Computed values

K2C2O4 (Cmmm); r2SCAN; average volume per atom: 14.5 A^3/atom; vs lab value: K2C2O4 (Pbam): volume = 14.35 Å³/atom (diffraction)
NaScTi2O6 (Pmn21); HSE06; electronic dielectric constant: 5.14; lowest Γ-point optical vibrational wavenumber: 91 1/cm; max. Gamma-point phonon frequency (incl. LO/TO splitting): 844 1/cm